Calculated properties

cubic HgCu2Zr (No. 225)
functional: r²SCAN+SOC
volume per atom: 15.9 Å3/atom

orthorhombic Y2SSe2 (No. 71), (100) biaxial strain, ε = -1.5%
functional: GGA-PBEsol
strain energy: 5.204 meV/atom
mean biaxial stress (tension positive): -2.047 GPa

chalcopyrite SnBeAs2
functional: mBJ
calculated Eg: 1.22 eV

rhombohedral AuCaH3 (No. 160)
functional: LDA
remark: doubtful: it relaxed to a cell whose proportions differ from the given one's by over 8%
softest optical mode frequency at q = 0 (negative if unstable): -118.7 cm⁻¹

hexagonal Ni3Ru3Ge2Si (No. 189)
functional: GGA-PBEsol
second-order elastic constant C33: 375.9 GPa
second-order elastic constant C44: 112.0 GPa
νH: 0.325
speed of sound (longitudinal, polycrystalline): 6.169 km s⁻¹
transverse sound velocity vt of the polycrystalline aggregate: 3.142 km s⁻¹
ΘD (elastic): 454.0 K

rhombohedral Ga3In4P3As4 (No. 160), -3% uniaxial deformation along [0001]
functional: LDA
remark: doubtful: the gap is so narrow that the bands may be crossed or inverted
calculated minimum direct energy gap: 0.119 eV

orthorhombic Hf2GeTiO8 (No. 35)
functional: SevenNet-0 (machine-learned potential)
ΔEf: -2.93 eV per atom

trigonal CuAuLa2Ge2 (No. 156)
functional: PET-OMAD-S (machine-learned potential)
second-order elastic constant C44: 38.86 GPa
νH: 0.305
speed of sound (longitudinal, polycrystalline): 3.904 km s⁻¹
transverse sound velocity vt of the polycrystalline aggregate: 2.067 km s⁻¹
ΘD (elastic): 245.1 K

orthorhombic AuAs (No. 63), keeping the AuSb lattice
functional: HSE
remark: doubtful: it relaxed to a cell whose proportions differ from the given one's by over 8%
calculated Eg: 0.00 eV

Ti2Cr (Cmcm)
functional: HSE12
calculated Eg: 0.00 eV

rhombohedral Zn3RuCdCa (No. 160)
functional: GGA-PBEsol
N(E) within ~0.4 eV of EF: 0.384 states/eV per atom
highest zone-center phonon frequency of the computed cell: 266.5 cm⁻¹

triclinic Al2BeTe3Se (No. 1)
functional: GGA-PBEsol
volume per atom: 26.6 Å3/atom

rhombohedral LaSrPSe (No. 160), biaxially strained by +1.6% in the (0001) plane, cell otherwise fixed
functional: GGA-PBEsol
remark: doubtful
average electronic part of the relative permittivity: 8.712
orientationally averaged refractive index in the long-wavelength limit: 2.952

VCu3 (Pm-3m)
functional: GGA-PBEsol
softest optical mode frequency at q = 0 (negative if unstable): 168.2 cm⁻¹

cubic GaSr3O (No. 221)
functional: LDA
νH: 0.256
speed of sound (longitudinal, polycrystalline): 4.346 km s⁻¹
transverse sound velocity vt of the polycrystalline aggregate: 2.490 km s⁻¹
ΘD (elastic): 281.3 K

orthorhombic AlCu4Mo (No. 65)
functional: GGA-PBEsol
bulk resistivity at room temperature: 25.2 μΩ·cm

V2MoTe6 (C2/m), -1.5% uniaxial strain along [010]
functional: r²SCAN+D3(BJ)
volume per atom: 24.8 Å3/atom

monoclinic FeCr3V4 (No. 5)
functional: GGA-PBEsol
N(E) within ~0.4 eV of EF: 0.731 states/eV per atom
arithmetic mean of the Voigt and Reuss shear moduli: 100.7 GPa
Hill-averaged Young's modulus: 265.9 GPa
highest zone-center phonon frequency of the computed cell: 336.4 cm⁻¹
mixing energy relative to VCr and VFe in the Imma structure: -31.03 meV/atom
νH: 0.320

AgCd2InS4 (I-42m), -1.5% biaxial strain in the (001) plane
functional: GGA-PBEsol
softest optical mode frequency at q = 0 (negative if unstable): 42.10 cm⁻¹

orthorhombic AlIn3As2Sb2 (No. 25)
functional: GAM
arithmetic mean of the Voigt and Reuss shear moduli: 23.82 GPa
Hill-averaged Young's modulus: 59.16 GPa
νH: 0.242
HV (empirical estimate): 3.596 GPa
speed of sound (longitudinal, polycrystalline): 3.796 km s⁻¹
transverse sound velocity vt of the polycrystalline aggregate: 2.215 km s⁻¹

hexagonal ZnLuMg (No. 189)
functional: r²SCAN
volume per atom: 21.3 Å3/atom

NaSnN (P63mc)
functional: B3PW91
calculated minimum direct energy gap: 2.733 eV

Cs2PbF6 (P-3m1)
functional: GGA-PBEsol
ΔEf: -2.45 eV per atom

tetragonal Ni3Rh (No. 139), keeping the CoNi3 lattice
functional: HSE
calculated Eg: 0.00 eV

Au3In (Pmm2), on the lattice of Au3Ag
functional: HSE
calculated Eg: 0.00 eV

tetragonal Co3Ni2Cu (No. 123)
functional: vdW-DF-cx
net spin moment: 1.03 μB per atom

PdNiSn4 (R-3m)
functional: PET-OMat-S (machine-learned potential)
softest optical mode frequency at q = 0 (negative if unstable): 41.95 cm⁻¹

orthorhombic Au2K2SeS (No. 26)
functional: GGA-PBEsol
CBM effective mass: 0.40 m_0

trigonal GaIn2N3 (No. 164), -1.5% uniaxial deformation along [0001]
functional: LDA
calculated Eg: 0.45 eV

hexagonal Zn3Ni2CoZr3 (No. 189)
functional: PET-OMat-S (machine-learned potential)
volume per atom: 15.6 Å3/atom

tetragonal CuRbC2 (No. 131)
functional: MS2
volume per atom: 25.2 Å3/atom
measured: volume 25.13 Å³/atom (diffraction)

tetragonal Zn2CdMg2S5 (No. 119), (001) biaxial strain, ε = +1.5%
functional: PET-MAD-S 1.6+D3(BJ) (machine-learned potential)
volume per atom: 21.7 Å3/atom